At the r2SCAN+U level, SrSc7Cr8Te8O48 (P-1) shows an average volume per atom of 11.4 A^3/atom.

At the r2SCAN+rVV10 level, Sn15ReTe16 (R3m) shows an average volume per atom of 31.0 A^3/atom.

At the GGA-PBEsol level, Bi4Zn3Sb2 (No. 2) shows an average volume per atom of 26.1 A^3/atom.

At the r2SCAN+U level, VCu16Ca15O32 (No. 42) shows an average volume per atom of 11.7 A^3/atom.

According to r²SCAN, Zr5Y3N8 (No. 166) has an average volume per atom of 12.9 A^3/atom.

At the r2SCAN+rVV10 level, Li3MgAl2 (I41/amd) shows an average volume per atom of 17.3 A^3/atom.

At the HSE level, NaZr2P3O12 (No. 167) (nonmagnetic calculation) shows an average volume per atom of 14.3 A^3/atom. As measured, NaZr2P3O12 (R-3c) has a volume of 14.15 Å³/atom (diffraction).

At the r2SCAN+rVV10 level, TiC2O6 (No. 147) shows an average volume per atom of 10.4 A^3/atom.

At the r2SCAN+rVV10 level, CuAl3P2Se2 (P-4m2) shows an average volume per atom of 20.9 A^3/atom.

According to r²SCAN, SnZnRb2Se4 (No. 121) has an average volume per atom of 29.6 A^3/atom.

According to r2SCAN+rVV10, Ce4GeTe3 (No. 139) has an average volume per atom of 32.1 A^3/atom.

At the r²SCAN level, LiPt7 (Fm-3m) shows an average volume per atom of 14.8 A^3/atom. When it is measured, the volume is 14.41 Å³/atom (diffraction).

At the r²SCAN level, GdAl2Si2 (P-3m1) shows an average volume per atom of 20.2 A^3/atom. In experiments on GdAl2Si2 (P-3m1), the volume is 20.26 Å³/atom (diffraction).

According to r2SCAN+rVV10, Cd2MgTe3 (No. 9) has an average volume per atom of 34.2 A^3/atom.

At the r²SCAN level, Mg32Rh31BeSi32 (Cm) (no spin) shows an average volume per atom of 15.3 A^3/atom.

According to r²SCAN, scheelite-type CaMoO4 (I41/a) has an average volume per atom of 13.0 A^3/atom. In experiments on it, the volume is 12.99 Å³/atom (298 K, diffraction).